Simulation summary

formula, space group, system, method, remark, result, expt.
InVO4, Cmcm, -, WC, doubtful: it includes the strain energy of another functional's geometry, formation energy per atom -2.1 eV per atom, -
SnPdYLi, F-43m, -, GGA-PBEsol, doubtful, electron band mass 0.64 m0, -
Cu₂ZrSc₃, P4/mmm, -, r2SCAN+D3(BJ)+SOC, -, density of states within about 0.2 eV of the Fermi energy 0.801 states/eV per atom, -
GaTiSi, Cmcm, "ε_[010] = -0.8%, uniaxial", PBEsol+DMFT, -, largest lasting magnetic moment of any d shell in the paramagnetic regime 0.133 Bohr magnetons; maximum short-time (τ = 0) d-shell moment 1.635 Bohr magnetons; quasiparticle mass renormalisation 1.131, -
MgSeS, Cm, -, HSE03, -, energy relative to the composition-weighted average of MgSe₂ and MgS₂ in their R-3m forms 22.13 meV per atom, -
Al₂CoY, Cmcm, "ε_[100] = +1.5%, uniaxial", r2SCAN+SOC, -, volume 18 Å^3/atom, -
TiAg₂Cs₂S₄, C222, -, GGA-PBEsol, -, volume 27 Å^3/atom, "TiAg2Cs2S4 (P42/mcm): volume = 27.35 Å³/atom (153 K, diffraction)"
MoNbZrP₃, R3, -, r2SCAN+SOC, -, formation energy per atom -1.0 eV per atom, -
GeSi₃C₃Sn, R3m, -, HSE, -, lowest zone-center optical phonon frequency (negative if imaginary) 84.49 1/cm, -
Pb2SnSTe2, P3m1, -0.8% biaxial strain in the (0001) plane, GGA-PBEsol, doubtful: the gap is so narrow that the bands may be crossed or inverted, "computed direct gap E_g,dir 0.202 eV", -
MnSrGe, P4/nmm, "ε_[001] = -1%, uniaxial", GGA-PBEsol, -, computed energy gap 0.0 eV, -
MgAgAs-type PtTiGe, -, P = 3 GPa, PET-OMat-S (machine-learned potential), -, average κ_L at 300 K 23.99 W/mK; average lattice thermal conductivity of the isotopically pure crystal at 300 K 24.74 W/mK, -
Mg₃Rb₂CsH₉, R3m, -, GGA-PBEsol, -, mean electronic dielectric constant ε_∞ 3.618; polarization-averaged long-wavelength refractive index 1.902; extraordinary minus ordinary refractive index 0.027, -
Sc₇ZrAs₄, I-42m, -, PET-OMat-S (machine-learned potential), without LO-TO splitting, highest-frequency Γ mode without LO–TO splitting 301 1/cm, -
Ni₄RhTa, F-43m, -, GGA-PBEsol, -, lowest zone-center optical phonon frequency (negative if imaginary) 113.7 1/cm, -
ZnNaTeH, R-3m, -, rev-vdW-DF2, -, reciprocal of the direction-averaged inverse hole effective mass 0.927 m0, -
Sr4PbSe5, I4/m, on the lattice of Sr4PbS5, r²SCAN, -, computed energy gap 2.2 eV, -
AgSn2Te3, Immm, "+3% uniaxial strain along [010], other dimensions held", rMS-RPBEl, -, "density of states within about 0.2 eV of the Fermi energy 0.394 states/eV per atom; strain energy E_s 6.556 meV per atom; uniaxial stress (+ tensile, − compressive) 2.418 GPa", -
cubic germanium monoselenide, -, -, PET-MAD-S 1.6 (machine-learned potential), -, volume 22 Å^3/atom, GeSe (Pnma): volume = 22.91 Å³/atom (diffraction)
MoTiTaP₃, R3, -, r²SCAN, -, formation energy per atom -1.0 eV per atom, -
Nb₆C₂ON₃, Cm, +1.2% (001) biaxial strain, r²SCAN, -, longest C–X distance (X = first-shell neighbor) 2.217 Å; out-of-plane strain normal to (001) -0.836 %, -
CdHg3ZnSe5, Imm2, -, HSE, -, "computed direct gap E_g,dir 0.540 eV", -
GaInSc₂Sr₂, Imma, -, HSEsol, -, computed energy gap 0.2 eV, -
Ga6PNSb4, C222, -, r²SCAN, -, density of states within about 0.4 eV of the Fermi energy 0.151 states/eV per atom; highest Γ-point phonon frequency of the simulation cell 440.1 1/cm; energy relative to the composition-weighted average of Ga₃NSb₂ and Ga₃PSb₂ in their I-4m2 forms -19.98 meV per atom, -